{"compound": "Sc5Cu4Al", "space_group": "P4/mmm", "method": "r²SCAN", "lattice constant a [Å]": 3.251, "lattice constant c [Å]": 16.52, "density [g/cm³]": 4.814, "mean distance to the nearest neighbour [Å]": 2.808, "shortest distance between two atoms [Å]": 2.779}
{"compound": "TiMnPd14", "space_group": "P4/mmm", "method": "r²SCAN", "lattice constant a [Å]": 5.523, "lattice constant c [Å]": 7.801}
{"compound": "inverse Heusler Fe₂CoGe", "system": "Ni(Fe) (next to 4 Co and 4 Fe), 1 of 16 replaced", "method": "r²SCAN", "lattice constant a [Å]": 5.687, "mean distance from the doped site to its 8 nearest neighbours [Å]": 2.448, "change in volume per atom [%]": -0.096}
{"compound": "tetragonal Mg₂GeO₄", "space_group": "I4₁/amd, #141", "system": "Mo(Ge), 1 of 4 replaced", "method": "HSE06", "lattice constant a [Å]": 5.877, "lattice constant c [Å]": 8.322, "mean distance from the doped site to its 4 nearest neighbours [Å]": 1.915, "change in volume per atom [%]": 2.675}
{"compound": "rhombohedral La₂PbSnO₆", "space_group": "R3, #146", "method": "r²SCAN", "lattice constant a [Å]": 6.023, "lattice constant c [Å]": 15.50, "density [g/cm³]": 7.158, "mean distance to the nearest neighbour [Å]": 2.184, "mean distance from La to its 6 nearest neighbours [Å]": 2.465}
{"compound": "tetragonal Ta₃Nb₄Rh", "space_group": "P4/mmm, #123", "method": "r²SCAN", "lattice constant a [Å]": 3.270, "lattice constant c [Å]": 13.06, "density [g/cm³]": 12.10, "mean distance to the nearest neighbour [Å]": 2.818, "shortest distance between two atoms [Å]": 2.789}
{"compound": "Pb2CdO2Cl2", "space_group": "C2/m", "observed": "a = 12.392, b = 3.804, c = 7.658 Å (on the paper's own axes)", "method": "r2SCAN+rVV10", "lattice constant a [Å]": 12.33, "lattice constant b [Å]": 3.814, "lattice constant c [Å]": 7.674, "density [g/cm³]": 6.957, "mean distance to the nearest neighbour [Å]": 2.367, "β of the conventional cell [°]": 123.6}
{"compound": "monoclinic VSn₂S₂Se₄", "space_group": "Cm, #8", "method": "rVV10", "lattice constant a [Å]": 19.99, "lattice constant b [Å]": 3.720, "lattice constant c [Å]": 5.873, "density [g/cm³]": 5.083, "mean distance to the nearest neighbour [Å]": 2.577, "β of the conventional cell [°]": 90.78}
{"compound": "Mg3Y3Pt2Cu", "space_group": "P31m", "method": "r²SCAN", "lattice constant a [Å]": 7.456, "lattice constant c [Å]": 3.953}
{"compound": "tetragonal Ba₂VS₄", "space_group": "I4/mmm, #139", "system": "Fe(V), 1 of 5 replaced", "method": "r²SCAN", "lattice constant a [Å]": 4.683, "lattice constant c [Å]": 15.82, "mean distance from the doped site to its 6 nearest neighbours [Å]": 2.435, "change in volume per atom [%]": 0.551}
{"compound": "hexagonal Ti₂ZnN", "space_group": "P6₃/mmc, #194", "system": "Pd(Zn), 1 of 8 replaced", "method": "r²SCAN", "lattice constant a [Å]": 2.993, "lattice constant c [Å]": 13.37, "mean distance from the doped site to its 12 nearest neighbours [Å]": 2.894, "change in volume per atom [%]": -0.236}
{"compound": "HfZrTiS6", "system": "sheet", "method": "r²SCAN", "lattice constant a [Å]": 3.597, "lattice constant b [Å]": 18.66, "height between the outermost atoms [Å]": 2.927}
{"compound": "orthorhombic ZrP₂O₇", "space_group": "Pnnm, #58", "method": "HSE06", "lattice constant a [Å]": 6.785, "lattice constant b [Å]": 8.468, "lattice constant c [Å]": 5.429}
{"compound": "beta-GaS", "space_group": "P6₃/mmc, #194", "observed": "a = 3.59, c = 15.49 Å (hexagonal, layered)", "method": "r2SCAN+D3(BJ)", "lattice constant a [Å]": 3.580, "lattice constant c [Å]": 15.50}
{"compound": "monoclinic CaIrB", "space_group": "C2/m, #12", "system": "Sr(Ca), 1 of 12 replaced", "method": "r²SCAN", "lattice constant a [Å]": 6.909, "lattice constant b [Å]": 8.970, "lattice constant c [Å]": 6.970, "mean distance from the doped site to its 17 nearest neighbours [Å]": 3.328, "change in volume per atom [%]": 0.333}
{"compound": "tetragonal CdIn₂O₄", "space_group": "I4₁/amd, #141", "system": "Na(Cd), 1 of 4 replaced", "method": "r²SCAN", "lattice constant a [Å]": 6.492, "lattice constant c [Å]": 9.274, "mean distance from the doped site to its 4 nearest neighbours [Å]": 2.250, "change in volume per atom [%]": 0.351}
{"compound": "cubic Ba₂ScSnO₆", "space_group": "Fm3̄m, #225", "system": "Hf(Sn), 1 of 4 replaced", "method": "r²SCAN", "lattice constant a [Å]": 8.329, "mean distance from the doped site to its 6 nearest neighbours [Å]": 2.074, "change in volume per atom [%]": 0.452}
{"compound": "rhombohedral ordered YSc₀.₅In₀.₅N₂", "space_group": "R3m, #160", "system": "Al(In), 1 of 4 replaced", "method": "r²SCAN", "lattice constant a [Å]": 3.351, "lattice constant c [Å]": 32.29, "mean distance from the doped site to its 6 nearest neighbours [Å]": 2.227, "change in volume per atom [%]": -1.968}
{"compound": "monoclinic Ca₃Hf₂TaN₆", "space_group": "C2/m, #12", "method": "r²SCAN", "lattice constant a [Å]": 14.52, "lattice constant b [Å]": 3.238, "lattice constant c [Å]": 6.705, "density [g/cm³]": 8.135, "mean distance to the nearest neighbour [Å]": 2.248, "β of the conventional cell [°]": 106.0}
{"compound": "orthorhombic ScCuSnS₃", "space_group": "Cmc2₁, #36", "method": "r²SCAN", "lattice constant a [Å]": 3.803, "lattice constant b [Å]": 13.06, "lattice constant c [Å]": 9.856}
{"compound": "tetragonal V₅CoPt₄", "space_group": "P4/mmm, #123", "method": "r²SCAN", "lattice constant a [Å]": 2.664, "lattice constant c [Å]": 19.04, "density [g/cm³]": 13.44, "mean distance to the nearest neighbour [Å]": 2.622, "shortest distance between two atoms [Å]": 2.523}
{"compound": "layered perovskite Sr₂RuO₄", "system": "Re(Ru), 1 of 5 replaced", "method": "r²SCAN", "lattice constant a [Å]": 3.882, "lattice constant c [Å]": 12.75, "mean distance from the doped site to its 6 nearest neighbours [Å]": 1.933, "change in volume per atom [%]": 1.272}
{"compound": "trigonal RbCrSe₂", "space_group": "P3̄m1, #164", "method": "r²SCAN", "lattice constant a [Å]": 3.845, "lattice constant c [Å]": 7.813}
{"compound": "trigonal Ge₁₁Si", "space_group": "P31m, #157", "method": "r²SCAN", "lattice constant a [Å]": 6.892, "lattice constant c [Å]": 6.575}
{"compound": "Au4In3Sb", "space_group": "Pmm2", "system": "Hg substituting for Au (next to 2 Au, 3 In and 4 Sb), 1 in 16", "method": "r²SCAN", "lattice constant a [Å]": 3.941, "lattice constant b [Å]": 4.136, "lattice constant c [Å]": 10.71, "mean distance from the doped site to its 9 nearest neighbours [Å]": 3.084, "change in volume per atom [%]": 1.236}
{"compound": "rhombohedral MgTi₃O₆", "space_group": "R3̄, #148", "method": "HSE06", "lattice constant a [Å]": 5.180, "lattice constant c [Å]": 13.86, "density [g/cm³]": 4.084, "mean distance to the nearest neighbour [Å]": 1.971, "shortest distance between two atoms [Å]": 1.947}
{"compound": "monoclinic CaMg₈Pd₄", "space_group": "C2/m, #12", "system": "Cu(Pd), 1 of 8 replaced", "method": "r²SCAN", "lattice constant a [Å]": 10.89, "lattice constant b [Å]": 9.417, "lattice constant c [Å]": 5.612, "mean distance from the doped site to its 10 nearest neighbours [Å]": 2.802, "change in volume per atom [%]": -0.238}
{"compound": "orthorhombic LiMnPO₄", "space_group": "Cmcm, #63", "method": "r²SCAN", "remark": "not the ground state", "lattice constant a [Å]": 5.578, "lattice constant b [Å]": 8.359, "lattice constant c [Å]": 6.241}
{"compound": "Co2FeSi", "space_group": "Fm-3m", "system": "Li substituting for Si, 1 in 8", "method": "r²SCAN", "lattice constant a [Å]": 5.584, "mean distance from the doped site to its 8 nearest neighbours [Å]": 2.453, "change in volume per atom [%]": -0.811}
{"compound": "monoclinic In₃GaAl₂N₆", "space_group": "C2, #5", "system": "Zn(Al), 1 of 8 replaced", "method": "r²SCAN", "lattice constant a [Å]": 10.44, "lattice constant b [Å]": 4.701, "lattice constant c [Å]": 6.687, "mean distance from the doped site to its 4 nearest neighbours [Å]": 2.036, "change in volume per atom [%]": 0.650}
{"compound": "tetragonal In₆GaBi", "space_group": "P4/mmm, #123", "system": "Pb(In) (next to 4 Ga and 8 In), 1 of 24 replaced", "method": "r²SCAN", "lattice constant a [Å]": 4.906, "lattice constant c [Å]": 8.817, "mean distance from the doped site to its 12 nearest neighbours [Å]": 3.352, "change in volume per atom [%]": 0.925}
{"compound": "monoclinic WAs₂", "space_group": "C2/m, #12", "system": "Te(W), 1 of 12 replaced", "method": "r²SCAN", "lattice constant a [Å]": 9.195, "lattice constant b [Å]": 3.482, "lattice constant c [Å]": 7.648, "mean distance from the doped site to its 11 nearest neighbours [Å]": 3.061, "change in volume per atom [%]": 3.749}